Computed values

Formula & Symmetry & Case & measured & Method & Remark & Result \\
\hline
Cd$_{4}$MgO$_{5}$ & I4/m & - & - & HSE12 & - & calculated energy band gap 1.77 eV \\
MnGeTe$_{3}$ & R$\bar{3}$ & - & - & DFT-LDA & - & calculated energy band gap 0.00 eV \\
Zn$_{5}$Ni$_{2}$La & - & film, in (010) orientation,, about 7 Å thick, orientation given in the ordered crystal's axes, with mercury in place of the outermost zinc & - & SCAN+rVV10 & - & E$_{vac}$ − E$_{F}$ 4.17 eV \\
reidite (zirconium orthosilicate) & I4$_{1}$/a & - & ZrSiO4 (zircon (metamict)): transverse speed of sound 4.086 km/s (298 K, metamict, radiation-damaged; Hill average, ultrasonic pulse); ZrSiO4 (zircon, I41/amd): Poisson's ratio 0.25 (298 K), Debye temperature 725 K (from elastic constants set iii); ZrSiO4 (zircon, metamict): longitudinal speed of sound 8.308 km/s (single crystal, 298 K, metamict (radiation-damaged), Hill average from single-crystal elastic constants, ultrasonic pulse) & N12 & - & C44 95.20 GPa; Poisson's ratio (Hill) 0.301; longitudinal wave velocity of the polycrystalline aggregate 8.673 km/s; polycrystalline transverse sound velocity 4.626 km/s; Debye temperature (elastic) 723.6 K \\
high-temperature hexagonal barium monoaluminate & - & P dopant on an O site (5-fold site), substituted fraction x = 1/24 & - & GGA-PBEsol & - & substitution energy E$_{sub}$ 6.86 eV \\
La$_{3}$Te$_{2}$S & P$\bar{3}$m1 & - & - & SevenNet-0 (machine-learned potential) & - & G$_{H}$ 17.69 GPa; isotropic Young's modulus in the Voigt–Reuss–Hill (VRH) scheme 48.25 GPa; C11 84.82 GPa; C12 40.52 GPa; C13 53.02 GPa; C33 68.88 GPa \\
AlZn$_{2}$AgSe$_{4}$ & I$\bar{4}$2m & Ni dopant on an Al site, substituted fraction x = 1/5 & - & PET-OMat-S (machine-learned potential) & - & substitution energy E$_{sub}$ 2.60 eV \\
Ta2MoAlN2 & P4/nmm & Ga substituting for Al, 1 in 8 & - & MS-PBEl & doubtful: it includes the strain energy of another functional's geometry & substitution energy E$_{sub}$ 0.26 eV \\
GaIr$_{2}$W & - & film, in (110) orientation,, slab thickness of about 10 Å & - & GGA-PBEsol & - & E$_{vac}$ − E$_{F}$ 4.83 eV \\
VBiZn$_{2}$O$_{6}$ & P$\bar{1}$ & - & band gap 2.4 eV (powder, diffuse reflectance) & r2SCAN+rVV10 & - & calculated maximum gap around the Fermi energy 2.944 eV; calculated HOMO-LUMO gap 2.944 eV \\
SnCu$_{3}$ & - & film, in (0001) orientation,, ca. 8 Å thick, outermost tin exchanged for aluminum & - & AM05 & - & calculated energy band gap 0.00 eV \\
CaPtP & P-6m2 & (11-20) surface, 22.1 Å film & - & r²SCAN & - & density of states within about 0.2 eV of the Fermi energy 0.456 states/eV per atom \\
(101) ZnAcAsO surface & P4/nmm & 3.8-Å-thick slab & - & HSE & - & calculated energy band gap 2.13 eV \\
(101) Rb$_{2}$TeCl$_{2}$Br$_{4}$ surface & I4/m & 18.3-Å-thick slab & - & GGA-PBEsol & - & calculated energy band gap 2.16 eV \\
(010) Sn$_{5}$Se$_{6}$ surface & C2/m & 6.1-Å-thick slab & - & HSE & - & calculated energy band gap 0.00 eV \\
In$_{6}$As$_{5}$Sb & P$\bar{1}$ & neutral In vacancy (next to 6 As), 24-atom host supercell & - & GGA-PBEsol & - & density of states within about 0.4 eV of the Fermi energy 0.542 states/eV per atom \\